Formula	Symmetry	Method	Result	lab value
SnAg2Mg	#123	r2SCAN	nearest neighbours (Ag–Sn) 3.00 Å; nearest neighbours (Mg–Ag) 3.00 Å	-
PuSe (plutonium monoselenide)	#166	r2SCAN	bulk modulus 64 GPa	PuSe (Fm-3m): bulk modulus 98 GPa (high-pressure experiment)
C33H33Fe3MoO3P3	#146	r2SCAN+rVV10	energy of formation 0.0 eV per atom	-
Zr3NiIr2Zn3	P-62m	r2SCAN	calculated band gap 0.0 eV	-
CaV3P4O14	#14	r2SCAN+U	energy above hull 3 meV/atom; density 3.53 g/cm³	-
Ho4NiGa12	Im-3m	r2SCAN	wavelength (dip in reflectance) 700 nm; reflectance (dip in reflectance) 63 %	-
NiFe5	#123	r2SCAN	resistivity times mean free path along worst axis 11.6 ×10⁻¹⁶ Ω m²; spin polarisation of current 57 %	-
Zr3Hf2Sc3	#71	r2SCAN	states at the Fermi level 1.50 per eV per atom	-
HgFeCl14	C2	r2SCAN+rVV10	sizes of spin moments (with spin-orbit coupling, Fe) 3.10 μB	-
Co2TeO6	P42/mnm	r2SCAN+U	bulk over shear modulus 1.98; longitudinal sound speed 7.87 km/s; transverse sound speed 4.32 km/s; mean sound speed 4.82 km/s; Debye temperature 675 K; minimum lattice thermal conductivity 2.0 W/(m K)	-
HfH2P2O6	#147	r2SCAN+rVV10	electrons per atom (filled shells, O 2p) 5.0; band centre from the valence band top (filled shells, O 2p) -2.59 eV	-
BiNiLa3	#62	r2SCAN+rVV10	nearest neighbours (La–Ni) 2.45 Å; nearest neighbours (La–Bi) 3.38 Å	-
Bi3CeRb3S8	#166	r2SCAN+rVV10	electron density of states mass 21 m_e; effective density of conduction states at 300 K 2.5e+21 per cm³; distance to the next conduction band 0.15 eV; hole mass 1.3 m_e; hole density of states mass 3.7 m_e; effective density of valence states at 300 K 1.8e+20 per cm³	-
FeNb3P6O24	#146	r2SCAN+U shifted to the HSE06 gap	refractive index at long wavelengths 1.79; electronic permittivity 3.21; refractive index at 589 nm 1.84; birefringence at long wavelengths 0.015; birefringence at 589 nm 0.017; Abbe number 23	-
SnBiS2Cl	#12	r2SCAN+rVV10	electron mass (along b) 0.21 m_e; electron mass (at 12° from [10−1]) 0.47 m_e; electron mass (at 4° from [101]) 0.65 m_e	-
Zn5Rh2Ba	#71	r2SCAN	mean Bader charge (Ba) 1.28 e; mean Bader charge (Rh) -1.01 e; mean Bader charge (Zn) 0.15 e	-
Ba2MgGa4Sn3	P-4m2	r2SCAN	volume 27 Å³ per atom	-
Sn2Nb	#180	r2SCAN	interband ε2 (0.5 eV) 24; interband ε2 (0.75 eV) 20; interband ε2 (1 eV) 21; interband ε2 (1.25 eV) 20; interband ε2 (1.5 eV) 30; interband ε2 (2 eV) 28	-
MgZn4Ga	F-43m	r2SCAN	unscreened plasma energy of free electrons 8.09 eV; lowest plasmon 12.41 eV; plasmonic quality −ε1/ε2 at 633 nm 2.0; sunlight absorbed by an opaque piece 13 %; daylight through a 10 nm film 12 %; mean interband ε2 from 800 to 2500 nm 102	-
HoDyRb2Te4	#10	r2SCAN+rVV10	volume 36 Å³ per atom	-
C34H22N6O14Zn4	P-1	r2SCAN+rVV10	energy of formation -0.4 eV per atom	-
InZnNi6	#123	r2SCAN with spin–orbit coupling	magnetic anisotropy constant 0.067 MJ/m³; magnetic anisotropy energy 0.0066 meV per magnetic atom; magnetic anisotropy field 0.56 T; magnetic hardness parameter 0.97; bound on the energy product 18 kJ/m³; spin magnetisation 0.30 T	-
Th3YO8	#12	r2SCAN	mean electron mass 3.10 electron masses	-
Ba2CrTe3	Pnma	r2SCAN+rVV10	states at the Fermi level per eV per atom of its element (Ba 5d) 0.10; states at the Fermi level per eV per atom of its element (Cr 3d) 1.24; states at the Fermi level per eV per atom of its element (Te 5s) 0.010; states at the Fermi level per eV per atom of its element (Te 5p) 0.38	-